Calculated properties

Compound	Space group	Case	Method	Remark	Result	measured
ordered Mg0.8Zn0.2S0.8Te0.2	I-4	-	SevenNet-l3i5 (machine-learned potential)	-	elastic Debye temperature 296.1 K	-
AgPdHf2	P4/mmm	-	r²SCAN	without LO-TO splitting	highest zone-center phonon 138 cm-1	-
Pb5SnSiO8	Imm2	-	HSE	doubtful: it includes the strain energy of another functional's geometry	energy of mixing from Sn6SiO8 and Pb6SiO8 in the F-43m structure -6.701 meV/atom	-
Sn2Co	I4/mcm	ε_[100] = +2.4%, uniaxial	r²SCAN	-	volume 18.3 Å³/atom	unstrained Sn2Co (I4/mcm): volume 18.42 Å³/atom (diffraction)
AlIn2Y2N5	R-3m	-	MACE-MPA-0 (machine-learned potential)	-	shear modulus (Hill average) 75.87 GPa; Young's modulus (Hill average) 197.1 GPa; elastic constant C11 272.4 GPa; elastic constant C12 133.7 GPa; elastic constant C13 80.31 GPa; elastic constant C33 339.3 GPa	-
ordered Mg0.2Cd0.2Zn0.6S	R3m	-	MACE-MPA-0 (machine-learned potential)	without LO-TO splitting	highest zone-center phonon 356 cm-1	-
ordered Li0.25Na0.75I	I-42m	-	r²SCAN	-	formation energy -1.51 eV/atom	-
Y2BiO2	I4/mmm	+4.5% uniaxial strain along [100], other dimensions held	mBEEF	doubtful	energy relative to the unstrained cell 14.72 meV/atom	-
PdIrSi	F-43m	-	HSE	-	density of states within about 0.2 eV of the Fermi level 0.297 states/eV per atom; mean Fermi velocity 9.989 10⁵ m/s	-
RhGaS	Pmn21	-2% uniaxial strain along [010]	PET-MAD-S 1.6 (machine-learned potential)	-	lowest optical phonon at the zone centre (negative if imaginary) 88.36 cm⁻¹	-
Ta2CSn	R-3m	-	vdW-DF2	-	formation energy -0.14 eV/atom	-
Hg4Cd2STe5	P3m1	-	Stillinger-Weber (force field)	-	bulk modulus 46 GPa	-
wurtzite CdTe	P63mc	-1% uniaxial strain along [0001]	optB88-vdW	-	energy relative to the unstrained cell 0.631 meV/atom; uniaxial stress, positive in tension -0.473 GPa	-
ordered In0.5Al0.25Ga0.25Te	P1	-	GGA-PBEsol	-	density 5.887 g/cm³; mean distance to the nearest neighbour 2.788 Å; lattice constant a 6.604 Å; lattice constant b 6.647 Å; lattice constant c 6.960 Å; mean distance from the Te site to its 2 nearest neighbours 2.646 Å	-
AgBa2LiAs2	P-6m2	-	HSE	-	calculated band gap 1.10 eV	-
Na2Te	P4/nmm	-	r²SCAN	-	volume 29.7 Å³/atom	Na2Te (Fm-3m): volume 32.60 Å³/atom (diffraction)
ordered LaIn0.5Ga1.5Al2	Amm2	ε_[001] = -0.8%, uniaxial	vdW-DF3-opt2	-	calculated band gap 0.00 eV	-
AlYSbAsO8	I-4m2	-	HSE06+BSE	-	binding energy of the lowest direct exciton 0.663 eV; refractive index at 589 nm with excitons 2.044	-
HfZrVN3	P63mc	-	r²SCAN	-	calculated band gap 0.00 eV	-
rock-salt SrO	Fm-3m	+2.25% uniaxial strain along [001]	mBEEF	-	volume 17.7 Å³/atom	unstrained SrO (Fm-3m): volume 17.19 Å³/atom (298 K, diffraction)
PdKCsCl4	Pmmm	-	LDA	-	elastic Debye temperature 191.2 K	-
GaAlNP	P3m1	-	GGA-PBEsol	without LO-TO splitting	highest zone-center phonon 662 cm-1	-
In2B4As3N3	P3m1	-	HSE	-	calculated band gap 0.00 eV	-
Ba2TiSnS6	Fm-3m	-	HSE	-	lowest optical phonon at the zone centre (negative if imaginary) -127.2 cm⁻¹	-